crystal; space group; case; theory; remark; result; measured
TaRh; P4/mmm; -; LDA; -; formation energy -0.49 eV/atom; -
Ag2InBS4; I-4; (001) in-plane biaxial strain of +1%; sX-LDA; -; calculated band gap 1.95 eV; -
alpha-quartz silica; -; -; GGA-PBEsol; doubtful; "mean lattice thermal conductivity at 300 K 5.178 W/(m K); lattice thermal conductivity across the c axis at 300 K 4.072 W/(m K); lattice thermal conductivity along the c axis at 300 K 7.392 W/(m K); mean lattice thermal conductivity at 300 K with a single isotope of each element 5.189 W/(m K)"; thermal conductivity 7.5 W/(m K) (quartz, 298 K, approximate), thermal conductivity 6.21 W/(m K) (single crystal, in the basal plane, 300 K, TPRC recommended value from compiled measurements), thermal conductivity 10.4 W/(m K) (α-quartz, single crystal, along c, 300 K)
Rb2YScSeS3; Pm; -; HSE06; -; calculated band gap 2.83 eV; -
ordered HfS1.5Se0.5; Pm; (100) in-plane biaxial strain of -2.25%, no out-of-plane cell relaxation; HSE06+D3; -; lowest optical phonon at the zone centre (negative if imaginary) 60.78 cm⁻¹; -
CaAg4P2; Cmmm; +0.8% biaxial strain in the (001) plane; GGA-PBEsol; without LO-TO splitting; highest zone-center phonon 391 cm-1; -
SrLiBi; P6_3/mmc; -; WC; -; hole mass (harmonic mean over directions) 0.097 m_e; -
Zn3GaAl; P6_3mc; -; r²SCAN; doubtful: the k-mesh, or the interpolation on it, may be too coarse; density of states within about 0.2 eV of the Fermi level 0.205 states/eV per atom; -
InScGaY2N5; Cm; -; r²SCAN; doubtful; hole mass (harmonic mean over directions) 3.636 m_e; -
Ba3MgO4; Pm-3m; -; rigid-ion Morse (force field); -; bulk modulus 62 GPa; -
Mg5VO6; C2/m; -; MACE-MPA-0 (machine-learned potential); -; volume 10.0 Å³/atom; -
Ti2W2C3; Imm2; -; GGA-PBEsol; without LO-TO splitting; highest zone-center phonon 760 cm-1; -
L12 AlCu3; Pm-3m; -; HSE06; -; formation energy -0.19 eV/atom; AlCu3 (phase not stated): formation enthalpy -16.8 kcal/mol, or -0.182 eV/atom (298 K)
FeGe2; I4/mcm; +1.6% biaxial strain in the (110) plane; LAK; -; "density of states within about 0.2 eV of the Fermi level 0.322 states/eV per atom; spin polarisation near the Fermi level 18.39 %; largest spin moment on one atom 2.365 μB"; unstrained FeGe2 (I4/mcm): ordered moment 1 μB (for Fe, 4.2 K, approximate)
ZrMo2N3; P4/mmm; -; r²SCAN; -; volume 10.8 Å³/atom; -
Si5C3Ge2; I-4m2; (001) in-plane biaxial strain of -1.6%; GGA-PBEsol; without LO-TO splitting; highest zone-center phonon 738 cm-1; -